Calculated properties

sodium aluminum telluride NaAlTe$_2$ (P$\bar{3}$m1, #164) by DFT (r2SCAN) → density 4.688 g/cm³, mean distance to the nearest neighbour 2.921 Å, lattice constant a 4.090 Å, lattice constant c 7.460 Å, mean distance from the Al site to its 6 nearest neighbours 2.823 Å
rubidium lithium selenide RbLiSe (P4/nmm, #129) by DFT-PBEsol → shear modulus (Hill average) 14.39 GPa, Young's modulus (Hill average) 35.93 GPa, elastic constant C11 47.19 GPa, elastic constant C12 11.13 GPa, elastic constant C13 15.75 GPa
monoclinic PbAg₄SiS₆ (Cm) by DFT (LDA) → volume 21.8 Å³ per atom
CsAgPo (P4/nmm, #129) by rSCAN → formation energy -0.58 eV per atom
InB$_2$P$_2$Sb (P3m1, #156) by DFT (LDA) → formation energy 0.22 eV per atom
VFe2 (I4/mmm) by r2SCAN+SOC (remark: doubtful) → net magnetic moment 1.13 μB per atom
MgBeGeSiAs$_4$ (I$\bar{4}$, #82) by DFT (LDA) → hole mass (harmonic mean over directions) 0.189 m_e
Ge$_2$Si$_2$C (R3m, #160), +2.4% equibiaxial strain in (0001) by GFN1-xTB (tight binding) → density of states within about 0.2 eV of the Fermi level 0.046 states/eV per atom, energy relative to the unstrained cell 11.29 meV/atom, mean in-plane stress, positive in tension 4.072 GPa
Rb2PdCl4 (P4/mmm), on the lattice of K2PdCl4 by AM05 (remark: doubtful) → mean electron effective mass 1.54 electron masses
Ba-Hg-Cu compound Ba$_2$HgCu (R3m, #160) by DFT-PBEsol → elastic Debye temperature 96.42 K
Mo-Ni-Al compound MoNi$_2$Al (P4/mmm, #123) by PBEsol+DMFT → calculated band gap 0.00 eV
AgCuZnSiSe$_4$ (I$\bar{4}$, #82) by hybrid DFT (HSE06) → lattice constant a 5.722 Å, lattice constant c 11.24 Å, density 5.241 g/cm³, mean distance to the nearest neighbour 2.383 Å, mean distance from Se to its 4 nearest neighbours 2.468 Å
Ra$_2$YSbO$_6$ (Fm$\bar{3}$m, #225) by DFT (r2SCAN) → bulk modulus 140 GPa
ordered Mg$_{0.25}$Cd$_{0.75}$Te (P3m1, #156) by GW (G0W0@r2SCAN) → calculated band gap 2.07 eV
BaAl$_2$O$_4$ (barium monoaluminate) (C2, #5), [001] axis strained uniaxially by -1.2% by DFT-PBEsol (remark: without LO-TO splitting) → highest zone-center phonon frequency 941 cm⁻¹
lanthanum aluminum selenide LaAlSe$_2$ (Pmn2$_1$, #31) by DFT (r2SCAN) → mean electron effective mass 0.93 electron masses
Sb$_4$O$_2$S$_2$TeSe (Cm, #8), [010] axis strained uniaxially by -1% by r2SCAN+D3(BJ) → energy relative to the unstrained cell 0.728 meV/atom, uniaxial stress, positive in tension -0.967 GPa
Si4Ge3Sn (Cm), -2% biaxial strain in the (001) plane by DFT-PBEsol → density of states within about 0.2 eV of the Fermi level 0.056 states/eV per atom, energy relative to the unstrained cell 7.524 meV/atom, mean in-plane stress, positive in tension -2.627 GPa
SnBr$_2$I$_2$ (C2/c, #15), under an applied pressure of 3 GPa by r2SCAN+D3(BJ) → longest distance from Br to its first shell of neighbours 2.467 Å, change in volume -18.77 %
Pt-Ag-Cu compound Pt$_2$AgCu$_5$ (I4/mmm, #139) by DFT (r2SCAN) → calculated band gap 0.00 eV
vanadium palladium selenide VPd$_3$Se$_4$ (P$\bar{4}$3m, #215) by PET-OMat-S (machine-learned potential) → volume 25.8 Å³ per atom
ordered Rb$_{0.5}$Cs$_{0.25}$K$_{0.25}$AgS (C2/m, #12), +2% equibiaxial strain in (100) by DFT (r2SCAN) (remark: without LO-TO splitting) → highest zone-center phonon frequency 248 cm⁻¹
D019 WCo3 (P63/mmc), -3% biaxial strain in the (0001) plane by r2SCAN+rVV10 → volume 10.8 Å³ per atom [experimental value: unstrained WCo3 (P63/mmc): volume 11.69 Å³/atom (diffraction)]
Li$_2$GeMoN$_4$ (I$\bar{4}$, #82), -1% equibiaxial strain in (001) by hybrid DFT (HSE06) → calculated band gap 2.84 eV
tetragonal InZrLa₂O (P4/mmm) by DFT (r2SCAN) → resistivity times mean free path, ρλ (along c) 11.90 10⁻¹⁶ Ω m²
Ti4ZnSiC2 (P-6m2) by PBEsol+DMFT → largest lasting moment of a d shell in the paramagnet 0.085 μB, largest instantaneous moment of a d shell 1.567 μB, mass enhancement of the quasiparticles 1.109
La-Co-Pd compound LaCo$_3$Pd$_2$ (Cmmm, #65) by DFT (r2SCAN) → longest distance from Co to its first shell of neighbours 2.650 Å
CsAlC2S6 (R-3) by hybrid DFT (HSE06) → calculated smallest direct gap 1.915 eV
BaVN3 (Cmcm) by PET-MAD-S 1.6 (machine-learned potential) → lowest optical phonon at the zone centre (negative if imaginary) -122.1 cm⁻¹
W-Ru-Ni compound WRu$_2$Ni (P4/mmm, #123), ε = +2% along [001], all other strain components zero by MACE-MPA-0 (machine-learned potential) (remark: without LO-TO splitting) → highest zone-center phonon frequency 192 cm⁻¹
ordered Mg$_{0.5}$Cd$_{0.5}$As$_2$ (P222$_1$, #17), 2/2 superlattice by DFT (r2SCAN) → hole mass (harmonic mean over directions) 0.263 m_e
Li$_2$ZnBr$_2$Cl$_2$ (Cmm2, #35) by DFT-PBEsol → transverse speed of sound in a polycrystal 1.489 km/s, elastic Debye temperature 170.9 K